We ran RPBE on NiO (P42/mmc) and found that its volume is 10.4 Å³ per atom. Experiment gives NiO (Fm-3m) a volume of 9.08 Å³/atom (diffraction).